First-principles data

WTiSeS (P3m1)
functional: PBE
cell volume per atom: 15.7 Å3/atom

TiPbN2 (Ima2)
functional: PBEsol
cell volume per atom: 15.6 Å3/atom

Zr2CN (C2/m)
functional: r2SCAN
cell volume per atom: 12.6 Å3/atom

Cd2SiGeN4 (P3m1), superlattice with a 2 + 2 repeat
functional: PBEsol
cell volume per atom: 12.7 Å3/atom

ZnMgSrN2 (P2/m), superlattice with a 1 + 1 repeat
functional: PET-OMat-S (machine-learned potential)
cell volume per atom: 14.2 Å3/atom

Hf2S2TeSe (P3m1), superlattice with a 3 + 3 repeat
functional: PBE+D3(BJ)
cell volume per atom: 23.9 Å3/atom

Cu4O2SeS (P2), superlattice with a 1 + 1 repeat
functional: PBEsol
cell volume per atom: 14.2 Å3/atom

Nb2ZrHfN4 (Pmc2_1), superlattice with a 2 + 2 repeat
functional: PBE
cell volume per atom: 11.3 Å3/atom

RuNiGeSi (Pm)
functional: r2SCAN+rVV10
cell volume per atom: 13.2 Å3/atom

Au
functional: WC
cell volume per atom: 17.4 Å3/atom
measured: volume 16.96 Å³/atom (diffraction)

wurtzite HgTe (P6_3mc)
functional: r2SCAN
cell volume per atom: 35.6 Å3/atom
measured: HgTe (F-43m): volume 33.50 Å³/atom (diffraction)

NbSbTe8 (P4/m), 2 + 2 superlattice
functional: PET-OMat-S (machine-learned potential)
cell volume per atom: 32.8 Å3/atom